First-principles data

In experiments on BeSO4 (I-4), the formation enthalpy is -287 kcal/mol (α, 298 K). We ran vdW-DF2 on tetragonal BeSO$_4$ (beryllium sulphate) in No. 82 and found that its formation energy is -1.87 eV/atom. When CaSi2B2O8 in Pnma is calculated with PBE+D3, the formation energy is -2.81 eV/atom. In experiments on EuO (Fm-3m), the formation enthalpy is -592 kJ/mol (298 K). When rock salt europium(II) oxide is calculated with DFT-PBEsol, the formation energy is -2.93 eV/atom. Experimentally, PdIn (Pm-3m) has a formation enthalpy of -122.8 kJ/mol (powder, 320 K, liquid-tin solution calorimetry). When CsCl-type PdIn is calculated with DFT (LDA), the formation energy is -0.54 eV/atom. When orthoferrite ytterbium ferrite in No. 62 is calculated with B3LYP, the formation energy is -2.60 eV/atom. We ran optB86b-vdW on NaTl-type LiIn and found that its formation energy is -0.28 eV/atom. We ran revPBE+D3 on monoclinic K$_2$EuGeSe$_5$ in No. 14 and found that its formation energy is -1.07 eV/atom. We ran DFT-PBEsol on cubic GdIn$_3$ in No. 221 and found that its formation energy is -0.50 eV/atom. In experiments on CsF (Fm-3m), the formation enthalpy is -554.7 kJ/mol (298 K). We ran RPA on NaCl-type cesium fluoride (geometry optimized with r2SCAN) and found that its formation energy is -2.85 eV/atom. We ran r²SCANh on orthorhombic YTe$_3$ (yttrium tritelluride) in No. 63 and found that its formation energy is -1.08 eV/atom. Experiment gives TbPO4 (I41/amd) a formation enthalpy of -3.401 eV/atom (powder, 298.15 K, oxide-melt solution calorimetry). When tetragonal terbium orthophosphate is calculated with HSEsol, the formation energy is -3.29 eV/atom. Measurements on As2Te3 (C2/m) find a formation enthalpy of -9 kcal/mol (298 K). When α-arsenic(III) telluride in No. 12 is calculated with DFT-PBE, the formation energy is -0.01 eV/atom. Experiment gives TiN (Fm-3m) a formation enthalpy of -337.86 kJ/mol, or -1.7508 eV/atom (298 K). We ran SCAN on delta-titanium mononitride and found that its formation energy is -1.96 eV/atom. We ran BEEF-vdW on SrTa2O6 in Pnma and found that its formation energy is -3.05 eV/atom. When YAuGe in P63mc is calculated with LAK, the formation energy is -0.79 eV/atom. In the lab, NaClO3 (P213) shows a formation enthalpy of -83.6 kcal/mol (291 K). When NaClO3 in P213 is calculated with DFT-r2SCAN, the formation energy is -0.73 eV/atom. We ran r²SCAN+rVV10 on hexagonal EuAuSb in No. 194 and found that its formation energy is -0.99 eV/atom. As measured, GdRh (Pm-3m) has a formation enthalpy of -144.8 kJ/mol (powder, direct synthesis calorimetry). We ran PET-OMATPES (a learned potential that was trained on r²SCAN), at its own relaxed structure and not DFT's on GdRh in Pm-3m and found that its formation energy is -0.81 eV/atom. We ran SCAN on L12 PdCu$_3$ and found that its formation energy is -0.10 eV/atom. When HoRh (Pm-3m) is measured, the formation enthalpy is -174 kJ/mol (298 K, high temperature calorimetry). We ran MS2 on B2 HoRh and found that its formation energy is -0.84 eV/atom. When monoclinic K$_3$Nb$_2$AsSe$_{11}$ in No. 9 is calculated with rev-vdW-DF2, the formation energy is -0.73 eV/atom. In experiments on CaTiO3 (β), the formation enthalpy is -1660.6 kJ/mol, or -3.4423 eV/atom (298 K). When cubic CaTiO3 in Pm-3m is calculated with DFT-PBEsol, the formation energy is -3.19 eV/atom. Experimentally, K2S (Fm-3m) has a formation enthalpy of -380.6 kJ/mol (powder, 298.15 K, National Bureau of Standards selected value from evaluated thermochemical measurements). When cubic K$_2$S (dipotassium sulfide) in No. 225 is calculated with PET-MAD (a learned potential that was trained on r²SCAN), at its own relaxed structure and not DFT's, the formation energy is -1.28 eV/atom. Experimentally, Fe2TiO4 (Fd-3m) has a formation enthalpy of -1515 kJ/mol (298 K). When Fe2TiO4 in Imma is calculated with DFT-r2SCAN, the formation energy is -2.15 eV/atom.